First-principles data

## indium bromide (InBr) (space group Cmcm, orthorhombic), under uniaxial strain of +2% in the [100] direction, other dimensions fixed
HSE06@PBE results
calculated band gap: 1.51 eV
observed: InBr (Cmcm): band gap 2.13 eV (an indirect exciton gap, at 2 K, by wavelength-modulated absorption, on a single crystal)

## Sn3Ge3Si4 (space group Imm2), -1.5% biaxial strain in the (001) plane
MACE-MPA-0 (machine-learned potential) results
energy relative to the unstrained cell: 2.661 meV/atom
mean in-plane stress, positive in tension: -1.145 GPa

## sodium zinc lead oxide (Na₂ZnPbO₄) (space group C222₁, orthorhombic)
MACE-MPA-0+D3(BJ) (machine-learned potential) results
bulk modulus: 59 GPa

## sodium chloride (NaCl)
PBE results
calculated smallest direct gap: 5.194 eV
observed: band gap 8.81 eV

## tantalum ruthenium carbide (TaRuC₂) (space group P4/mmm, tetragonal)
PBE results
bulk modulus: 312 GPa

## CrNbO4 (space group Cmmm)
WC results
calculated band gap: 0.00 eV
observed: CrNbO4 (alloy, P42/mnm): band gap 2.39 eV (UV-vis diffuse reflectance)

## barium strontium zirconium oxide (BaSrZr₂O₆) (space group Fm3̄m, cubic)
r2SCAN results
volume: 14.6 Å³/atom

## Mn2NiAuSb2 (space group R3m), at 2 GPa
LDA results
density of states within about 0.2 eV of the Fermi level: 0.338 states/eV per atom
spin polarisation near the Fermi level: 6.54 %
largest spin moment on one atom: 3.993 μB